DFT results

Formula  Space group  measured  Functional  Remark  Formation energy [eV per atom]
Na5LiS3  Imm2  -  PBEsol  -  -1.09
NbWCN  P3m1  -  PBEsol  -  -0.69
ScCuS2  P3m1  -  WC  doubtful: it includes the strain energy of another functional's geometry  -1.36
Ba3CdO4  Pm-3m  -  LDA  -  -2.30
ordered Na1.75Li0.25Se  P-43m  -  LDA  -  -1.15
VTa2C3  P-3m1  -  PBEsol  -  -0.59
BaPd  Cmcm  -  vdW-DF2  -  -0.91
defect chalcopyrite CdGa2Te4  I-4  -  r²SCAN+rVV10  doubtful: it includes the strain energy of another functional's geometry  -0.44
rock-salt strontium sulfide  Fm-3m  formation enthalpy = -2.448 eV/atom (298 K)  PBE  -  -2.17
zircon-type lutetium phosphate  -  formation enthalpy = -1956 kJ/mol (powder, 298.15 K, oxide-melt solution calorimetry)  PBEsol  -  -3.10
BaAlGeH  P3m1  -  LDA  -  -0.64
TaSi3C4  P3m1  -  PET-OMAD-S (machine-learned potential)  -  -0.08